Simulation summary

Ca(NH2)2 in I41/amd, no. 141 was studied in r²SCAN+rVV10, where its density ρ equals 1.78 g/cm3, its formation energy with respect to competing phases equals -81 meV atom⁻¹ and its cohesive energy per atom equals 3.73 eV/atom. In the lab, Ca(NH2)2 (I41/amd) shows a density of 1.74 g/cm³ (anatase type, pycnometry). rhombohedral LaAlO3 was studied in DD-r²SCANH with spin-orbit coupling, where its difference between the lowest direct and fundamental band gaps (E_dir − E_g) in DD-r2SCANH equals 0.02 eV. Si: silicon with 1 Al, 1 Si and 1 H added, in charge state +2, structure c7b8d5 was studied in r²SCAN, where its energy relative to the starting structure equals -0.69 eV. Within r²SCAN+rVV10, brannerite-type ZnV2O6 is found to have a heat of formation of -2.37 eV/atom. LuPt2Si2 in C2/m, no. 12 was studied in PBEsol, where its heat of formation equals -1.03 eV/atom. Within r²SCAN, MgF2 in P-31m, no. 162 is found to have a magnetization M of 0.00 μ_B/atom. BaCeO3 in Pnma, no. 62 was studied in r²SCAN, where its heat of formation equals -3.43 eV/atom. In experiments on BaCeO3 (Pnma), the formation enthalpy is -1690 kJ/mol, or -3.503 eV/atom (298.15 K, solution calorimetry in HCl + KI). Within r²SCAN, HfO2: monoclinic HfO2 with 2 N and 1 Si added, and 1 Hf and 1 O removed, structure 5d3e6c is found to have an energy relative to the starting structure of -1.13 eV.